Calculated properties

compound  symmetry  system  theory  remark  highest phonon wavenumber at q = 0 (without LO–TO splitting) [cm⁻¹]  lab value
monoclinic Ga<sub>4</sub>Zn<sub>3</sub>Mg<sub>3</sub>N<sub>8</sub>  C2, #5  -  PET-OMat-S (machine-learned potential)  without LO-TO splitting  633  -
B1 scandium nitride  -  -  PW91  without LO-TO splitting  285  ScN (Fm-3m): highest zone-centre phonon 340.7 cm⁻¹ (film, spectroscopic ellipsometry)
delta-SnAu  -  uniaxially strained by -2% along [11-20]  r2SCAN  without LO-TO splitting  154  -
cubic Sn<sub>3</sub>Si<sub>5</sub>  P-43m, #215  fixed Si<sub>5</sub>Ge<sub>3</sub> cell  PBEsol  without LO-TO splitting  541  -
tetragonal FeNiCo<sub>2</sub>  I4/mmm, #139  -  PET-OMat-S (machine-learned potential)  without LO-TO splitting  263  -
hexagonal sodium antimonide  P6<sub>3</sub>/mmc, #194  fixed Na<sub>3</sub>As cell  PBEsol  without LO-TO splitting  239  -
trigonal Zn<sub>2</sub>Hg<sub>2</sub>S<sub>3</sub>Te  P3m1, #156  -  Stillinger-Weber (force field)  without LO-TO splitting  444  -
Cd5Se2Te3  I-4m2  -  PBEsol  without LO-TO splitting  179  -